[r2SCAN+rVV10] TiCsCl3 (space group Imm2): formation energy per atom = -2.13 eV per atom; vs lab value: TiCsCl3 (P63/mmc): formation enthalpy = -245.7 kcal/mol, or -2.131 eV/atom
[r²SCAN] Co4Fe4C (space group I4/mmm): maximum local magnetic moment = 2.75 μB, Js = 2.13 T, absolute value of the spin polarization at EF = 40 %, E(lowest non-FM order) − E(FM) = 325 meV per magnetic atom
[r²SCAN] NaCuCdI4 (space group I-4): formation energy per atom = -0.75 eV per atom
[r2SCAN+U+rVV10] NiMn(OH)6 (space group P1): cell volume per atom = 6.9 Å³/atom
[LDA] BiKF6 (space group P-31c): cell volume per atom = 16.9 Å³/atom; vs lab value: BiKF6 (P-4c2): volume = 17.33 Å³/atom (diffraction)
[HSE06 with spin-orbit coupling] KLaTeS (space group R-3m): bandgap calculated using HSE06 with SOC = 1.63 eV, VBM spin splitting (HSE06) = 0.000 meV, Rashba parameter at the valence band maximum (HSE06) = 0.00 eV Å, HSE06 spin splitting at the conduction band minimum = 0.000 meV, αR (CBM, HSE06) = 0.00 eV Å, ΔE_valley (VBM, HSE06) = 0.000 meV
[r²SCAN] Li2Ba2BeSi5O14 (space group P21): mass per unit volume = 3.71 g/cc, energy relative to competing phases = 30 meV per atom, cohesive energy of the solid = 6.12 eV per atom
[PBE] TiCr2N3 (space group Immm): maximum local magnetic moment = 1.98 μB, Js = 0.00 T, absolute value of the spin polarization at EF = 0.0 %, E(lowest non-FM order) − E(FM) = -56 meV per magnetic atom
[r²SCAN] Fe2CeGeC (space group Cmcm): magnetization M = 0.00 μB/atom
[PBE] OsLaSi3 (space group I4mm): cell volume per atom = 18.5 Å³/atom
[PBE] B6O (space group R-3m): formation energy per atom = -0.70 eV per atom
[r2SCAN+rVV10] Au2RbBr7 (space group C2): formation energy per atom = -0.51 eV per atom
[PBEsol] W2Mo2N3 (space group R3m): cell volume per atom = 10.8 Å³/atom
[r²SCAN] Al3VZr2Hf (space group P-6m2), no spin: mass per unit volume = 6.44 g/cc, cohesive energy of the solid = 5.03 eV per atom, density of states at the Fermi level = 0.76 per eV per atom
[r2SCAN+rVV10] HgAg2P2 (space group C2/m): magnetization M = 0.00 μB/atom
[r²SCAN] MgLaNaSb2 (space group P3m1): magnetization M = 0.00 μB/atom
[r2SCAN+U] Co3LiO4 (space group P-3m1): mass per unit volume = 5.28 g/cc, energy relative to competing phases = 78 meV per atom
[r²SCAN] TaNiCsSe3 (space group Cmcm), no spin: shear modulus μ = 26 GPa, tensile modulus = 65 GPa
[r²SCAN] olivine-type YNaGeO4: mass per unit volume = 4.27 g/cc, energy relative to competing phases = -39 meV per atom, cohesive energy of the solid = 5.61 eV per atom; vs lab value: YNaGeO4 (γ-Ca2SiO4 type, Pna21): density = 4.15 g/cm³ (single crystal, X-ray density, X-ray diffraction)
[HSE06] ScTbS3 (space group R32) (remark: 4f levels left out): computed minimum direct band gap = 3.13 eV
[r²SCAN] hexagonal NiMg2: formation energy per atom = -0.12 eV per atom; vs lab value: formation enthalpy = -39.7 kJ/mol, or -0.137 eV per atom (by calorimetry)
[r²SCAN] Be2SiON2 (space group Pmc21): formation energy per atom = -1.90 eV per atom
[r2SCAN+rVV10] Hg3Tl2Te4 (space group C2/c): bulk modulus B0 = 25 GPa
[r²SCAN] LaCaSi4 (space group I-4m2): shear modulus μ = 46 GPa, tensile modulus = 114 GPa
[r²SCAN] V2BC (space group Cmcm): shear modulus μ = 193.7 GPa, tensile modulus = 473 GPa
[r²SCAN] LiMg3PbBi (space group Pmm2): formation energy per atom = -0.33 eV per atom
[r²SCAN] Ga2Si9O20 (space group I-4): computed energy band gap = 4.89 eV
[r²SCAN] Ba2ZrGeO6 (space group Fm-3m): magnetization M = 0.00 μB/atom
[r²SCAN] Re2WB (space group Pnma): cell volume per atom = 12.6 Å³/atom
[r2SCAN+U] NaMn4O8 (space group C2/m), element: Na: avg. E_bind of Na in the lattice = 3.33 eV per atom, mean deinsertion voltage from the starting composition to the Na-free host = 3.33 V, ΔV/V0 on Na insertion (V0 = volume of the Na-free host) = 23.8 %, energy of the fully Na-extracted structure relative to competing phases = 52 meV per atom, average voltage for complete sodium deintercalation = 3.33 V
[r2SCAN+U] Ni7Ti2O11 (space group P-1): magnetization M = 0.00 μB/atom
[PBE] LiB6S3 (space group R-3): formation energy per atom = -0.41 eV per atom